DFT results

When SnZrSe4 [I-4] is calculated with DD-r²SCANH, the calculated band gap is 2.14 eV.

When MgZn2O3 [I4/mmm, No. 139] (+1.5% (001) biaxial strain) is calculated with rigid-ion Morse (force field), the energy relative to the unstrained cell is 4.079 meV/atom and the mean in-plane stress, positive in tension is 4.537 GPa.

We ran OFR2 on YRh2PtB [P4/mmm, No. 123] and found that its density of states within about 0.2 eV of the Fermi level is 0.059 states/eV per atom.

We ran DFT (r2SCAN) on PtAlSi [P4/nmm] (on the lattice of PtGaSi) and found that its resistivity at 300 K is 13.8 μΩ cm.

When elemental silicon [P21/m, No. 11] (at 2 GPa) is calculated with DFT (r2SCAN), the longest distance from Si to its first shell of neighbours is 2.378 Å and the change in volume is -2.149 %.

When TiMo2Pt [P42/mmc] is calculated with hybrid DFT (HSE06) (remark: doubtful: it includes the strain energy of another functional's geometry), the formation energy is -0.30 eV/atom.

When Sr2AuCoSi2 [P-4m2] is calculated with DFT (r2SCAN) (remark: not the ground state), the formation energy is -0.39 eV/atom.

We ran SevenNet-l3i5 (machine-learned potential) on HfNbV2N4 [P3m1] (remark: doubtful: it relaxed to a cell whose proportions differ from the given one's by over 8%) and found that its formation energy is -1.15 eV/atom.

We ran MACE-MPA-0 (machine-learned potential) on tantalum digermanide [P6222, No. 180] (remark: without LO-TO splitting) and found that its highest zone-center phonon is 238 cm-1.

We ran r²SCAN+D3(BJ) on Ta2Se [P4/nmm] (+3% biaxial strain in the (001) plane, other dimensions held) and found that its density of states within about 0.2 eV of the Fermi level is 0.532 states/eV per atom, its energy relative to the unstrained cell is 37.64 meV/atom and its mean in-plane stress, positive in tension is 10.21 GPa.

When Co4Ni3Pt3Cu2 [I4/mmm] is calculated with DFT (PBEsol), the bulk modulus is 231 GPa.

We ran hybrid DFT (HSE06) on BaPdCdGa [R3m, No. 160] (+1% [0001] uniaxial strain) and found that its lowest optical phonon at the zone centre (negative if imaginary) is 58.62 cm⁻¹.

When Ag2HgGeTe4 [I-42m] is calculated with MACE-MPA-0 (machine-learned potential), the volume is 33.6 Å³/atom.

When Zr3NbAl2C2 [P3m1, No. 156] is calculated with PBEsol+DMFT, the calculated band gap is 0.00 eV.

We ran DFT (LDA) on aluminium arsenide [P42/mnm, No. 136] (uniaxially strained by -3.6% along [110], zero transverse strain) and found that its calculated band gap is 1.11 eV. Experimentally, unstrained AlAs (F-43m) has a band gap of 2.16 eV.

When Ti2TaSn [Cmcm] is calculated with DFT (r2SCAN), the lattice constant a is 6.259 Å, the lattice constant b is 9.670 Å, the lattice constant c is 4.729 Å, the density is 9.177 g/cm³ and the mean distance to the nearest neighbour is 2.773 Å.

When InS [Pnnm] (-3% biaxial strain in the (010) plane) is calculated with DD-r²SCANH (remark: doubtful: the result may owe much to the strain of another method's geometry), the calculated smallest direct gap is 2.569 eV. Experiment gives unstrained InS (orthorhombic, Pnnm) a smallest direct gap of 2.58 eV (single crystal, 10 K, optical absorption).

We ran HSE12s on B8 aluminum monophosphide (at 8 GPa) and found that its calculated band gap is 0.00 eV. As measured, AlP (F-43m) at ambient pressure has a band gap of 2.52 eV (0 K, indirect).

We ran DFT (r2SCAN) on 4H-Cu [P63/mmc] and found that its resistivity at 300 K is 2.0 μΩ cm. Experiment gives Cu (fcc, Fm-3m) a resistivity of 1.72 μΩ cm (293 K).

We ran LDA (VWN) on Sn7C [Pm, No. 6] and found that its density of states within about 0.2 eV of the Fermi level is 0.233 states/eV per atom.

When IrRu [C2/m] is calculated with HSEsol+SOC, the volume is 13.4 Å³/atom.

We ran hybrid DFT (HSE06) on CaInAlGe2 [P3m1, No. 156] and found that its elastic constant C33 is 83.19 GPa, its elastic constant C44 is 27.85 GPa, its Poisson's ratio (Hill average) is 0.247, its longitudinal speed of sound in a polycrystal is 4.594 km/s, its transverse speed of sound in a polycrystal is 2.662 km/s and its elastic Debye temperature is 306.9 K.

We ran DFT (r2SCAN) on copper monoxide [P42/mmc, No. 131] (+1.5% (100) biaxial strain) and found that its volume is 10.9 Å³/atom. Experiment gives unstrained CuO (C2/c) a volume of 10.13 Å³/atom (diffraction).

When Au2NiSn [P4/mmm, No. 123] is calculated with DFT (PBEsol), the elastic Debye temperature is 174.4 K.

When Cd6S3Se2Te [C2/m, No. 12] is calculated with DFT (LDA), the density of states within about 0.4 eV of the Fermi level is 0.245 states/eV per atom.

We ran HSE03 on CdCuOS [P4/nmm, No. 129] (+1.5% (100) biaxial strain) and found that its calculated band gap is 0.00 eV.

We ran DFT (r2SCAN) on Zr4PtGa [I422, No. 97] and found that its resistivity at 300 K is 103.0 μΩ cm.

When Li2AgSbS4 [I-42m, No. 121] is calculated with DFT (r2SCAN), the hole mass (harmonic mean over directions) is 1.916 m_e.

We ran DFT (LDA) on LaZn [Pm-3m] and found that its volume is 24.2 Å³/atom. Measurements on it find a volume of 26.37 Å³/atom (diffraction).

We ran DFT (PBEsol) on CaLa2ZrO6 [R3, No. 146] and found that its electron effective mass is 1.04 m_e.

When wolframite-type scandium orthoniobate is calculated with mBEEF (remark: doubtful: it includes the strain energy of another functional's geometry), the formation energy is -3.38 eV/atom.

We ran hybrid DFT (HSE06) on B20 manganese silicide (remark: doubtful; without LO-TO splitting) and found that its highest zone-center phonon is 417 cm-1. As measured, MnSi (P213) has a highest zone-centre phonon of 452 cm⁻¹ (single crystal, 17 K, Raman scattering).